Simulation summary

DFT-PBEsol predicts that wurtzite HgTe (remark: doubtful) has a lattice thermal conductivity (κ_xx + κ_yy + κ_zz)/3 at 300 K of 1.585 W/mK, a lattice thermal conductivity perpendicular to the c axis at 300 K of 1.493 W/mK and an isotropic average of the lattice thermal conductivity tensor at 300 K in the absence of isotopic disorder of 1.589 W/mK. In experiments on HgTe (F-43m), the thermal conductivity is 0.02 W/(cm K) and the thermal conductivity is 2 W/(m K) (298 K, undoped).
PET-OMAD-S (machine-learned potential) predicts that InAl2BN4 in P-42m (+2.4% uniaxial strain along [001]) has a lattice thermal conductivity (κ_xx + κ_yy + κ_zz)/3 at 300 K of 44.98 W/mK, a lattice thermal conductivity perpendicular to the c axis at 300 K of 46.30 W/mK, a lattice thermal conductivity κ_L along c at 300 K of 42.35 W/mK and an isotropic average of the lattice thermal conductivity tensor at 300 K in the absence of isotopic disorder of 45.37 W/mK.
DFT-r2SCAN gives SrCaF4 in P4/mmm (1 + 1 superlattice) (remark: doubtful) a lattice thermal conductivity (κ_xx + κ_yy + κ_zz)/3 at 300 K of 5.840 W/mK, a lattice thermal conductivity perpendicular to the c axis at 300 K of 6.379 W/mK, a lattice thermal conductivity κ_L along c at 300 K of 4.761 W/mK and an isotropic average of the lattice thermal conductivity tensor at 300 K in the absence of isotopic disorder of 5.852 W/mK. When SrCaF4 (alloy, Fm-3m) is measured, the thermal conductivity is 3.38 W/(m K) (295 K).
PET-OMat-S+D3(BJ) (machine-learned potential) predicts that B3N2As in I-4m2 has a lattice thermal conductivity (κ_xx + κ_yy + κ_zz)/3 at 300 K of 91.41 W/mK, a lattice thermal conductivity perpendicular to the c axis at 300 K of 113.0 W/mK and an isotropic average of the lattice thermal conductivity tensor at 300 K in the absence of isotopic disorder of 95.65 W/mK.
DFT-r2SCAN gives CdP2 in I4122 a lattice thermal conductivity (κ_xx + κ_yy + κ_zz)/3 at 300 K of 5.492 W/mK, a lattice thermal conductivity perpendicular to the c axis at 300 K of 4.583 W/mK, a lattice thermal conductivity κ_L along c at 300 K of 7.309 W/mK and an isotropic average of the lattice thermal conductivity tensor at 300 K in the absence of isotopic disorder of 5.593 W/mK. Experimentally, CdP2 (P43212) has a thermal conductivity of 15 W/(m K) (single crystal, 300 K).
PET-OMat-S (machine-learned potential) predicts that Mg5ZnO6 in P-3m1 has a lattice thermal conductivity (κ_xx + κ_yy + κ_zz)/3 at 300 K of 11.22 W/mK, a lattice thermal conductivity perpendicular to the c axis at 300 K of 13.15 W/mK, a lattice thermal conductivity κ_L along c at 300 K of 7.356 W/mK and an isotropic average of the lattice thermal conductivity tensor at 300 K in the absence of isotopic disorder of 11.69 W/mK.
DFT-r2SCAN predicts that LaYO3 in P3m1 (1 + 1 superlattice) has a lattice thermal conductivity (κ_xx + κ_yy + κ_zz)/3 at 300 K of 4.839 W/mK, a lattice thermal conductivity perpendicular to the c axis at 300 K of 4.769 W/mK, a lattice thermal conductivity κ_L along c at 300 K of 4.979 W/mK and an isotropic average of the lattice thermal conductivity tensor at 300 K in the absence of isotopic disorder of 4.840 W/mK.
DFT-r2SCAN gives Li2PbS3 in Imm2 a lattice thermal conductivity (κ_xx + κ_yy + κ_zz)/3 at 300 K of 6.976 W/mK and an isotropic average of the lattice thermal conductivity tensor at 300 K in the absence of isotopic disorder of 7.070 W/mK.
PET-OMat-S (machine-learned potential) predicts that Mg3CdO4 in Cmmm (at 15 GPa) has a lattice thermal conductivity (κ_xx + κ_yy + κ_zz)/3 at 300 K of 13.77 W/mK and an isotropic average of the lattice thermal conductivity tensor at 300 K in the absence of isotopic disorder of 14.39 W/mK.
PET-OMat-S (machine-learned potential) gives AlB2N3 in P3m1 (at 10 GPa) a lattice thermal conductivity (κ_xx + κ_yy + κ_zz)/3 at 300 K of 132.4 W/mK, a lattice thermal conductivity perpendicular to the c axis at 300 K of 151.9 W/mK, a lattice thermal conductivity κ_L along c at 300 K of 93.56 W/mK and an isotropic average of the lattice thermal conductivity tensor at 300 K in the absence of isotopic disorder of 143.2 W/mK.
PET-OMat-S+D3(BJ) (machine-learned potential) predicts that ceria (CeO2) in Fm-3m (+1.5% uniaxial strain along [001]) has a lattice thermal conductivity (κ_xx + κ_yy + κ_zz)/3 at 300 K of 13.06 W/mK, a lattice thermal conductivity perpendicular to the c axis at 300 K of 12.60 W/mK, a lattice thermal conductivity κ_L along c at 300 K of 13.97 W/mK and an isotropic average of the lattice thermal conductivity tensor at 300 K in the absence of isotopic disorder of 13.08 W/mK. As measured, unstrained CeO2 (Fm-3m) has a thermal conductivity of 11.5 W/(m K) (ceramic, 311 K, not fully dense, bulk density 6.20 g/cm3, high vacuum apparatus), a thermal conductivity of 11.5 W/(m K) (ceramic, 311 K, bulk density 6.20 g/cm3, not fully dense) and a thermal conductivity of 14.1 W/(m K) (polycrystal, 95% dense, 295 K).
PET-OMAD-S (machine-learned potential) predicts that InGaZnO4 in R3m (at 5 GPa) has a lattice thermal conductivity (κ_xx + κ_yy + κ_zz)/3 at 300 K of 19.63 W/mK, a lattice thermal conductivity perpendicular to the c axis at 300 K of 24.00 W/mK, a lattice thermal conductivity κ_L along c at 300 K of 10.89 W/mK and an isotropic average of the lattice thermal conductivity tensor at 300 K in the absence of isotopic disorder of 20.16 W/mK.
DFT-r2SCAN gives NaBeP in P63/mmc a lattice thermal conductivity (κ_xx + κ_yy + κ_zz)/3 at 300 K of 16.70 W/mK, a lattice thermal conductivity perpendicular to the c axis at 300 K of 22.26 W/mK, a lattice thermal conductivity κ_L along c at 300 K of 5.573 W/mK and an isotropic average of the lattice thermal conductivity tensor at 300 K in the absence of isotopic disorder of 16.70 W/mK.
DFT-r2SCAN gives Ag2GaAlS4 in I-4 (remark: doubtful) a lattice thermal conductivity (κ_xx + κ_yy + κ_zz)/3 at 300 K of 1.177 W/mK, a lattice thermal conductivity perpendicular to the c axis at 300 K of 1.289 W/mK and an isotropic average of the lattice thermal conductivity tensor at 300 K in the absence of isotopic disorder of 1.180 W/mK.
PET-MAD-S 1.6 (machine-learned potential) gives 8H-SiC (-1.5% uniaxial strain along [0001]) a lattice thermal conductivity (κ_xx + κ_yy + κ_zz)/3 at 300 K of 359.4 W/mK, a lattice thermal conductivity perpendicular to the c axis at 300 K of 406.4 W/mK, a lattice thermal conductivity κ_L along c at 300 K of 265.6 W/mK and an isotropic average of the lattice thermal conductivity tensor at 300 K in the absence of isotopic disorder of 398.8 W/mK. Experiment gives SiC (6H, P63mc) a thermal conductivity of 4.9 W/(cm K), or 490 W/(m K) (single crystal, in the basal plane, 300 K, n-type, N impurity 1e17 per cm3, longitudinal heat flow). Experiment gives unstrained SiC (6H, P63mc) a thermal conductivity of 5 W/(cm K) and a thermal conductivity of 273 W/(m K) (single crystal, along c, 300 K, semi-insulating).
DFT-r2SCAN predicts that Ga2AsP in P-4m2 (2 + 2 superlattice) has a lattice thermal conductivity (κ_xx + κ_yy + κ_zz)/3 at 300 K of 37.34 W/mK, a lattice thermal conductivity perpendicular to the c axis at 300 K of 40.21 W/mK, a lattice thermal conductivity κ_L along c at 300 K of 31.60 W/mK and an isotropic average of the lattice thermal conductivity tensor at 300 K in the absence of isotopic disorder of 38.40 W/mK. Experimentally, GaP0.5As0.5 (alloy, F-43m) has a thermal conductivity of 0.14 W/(cm K) (polycrystal, 273 K, Te-, Se- or Si-doped, n = 2-4e18 cm-3).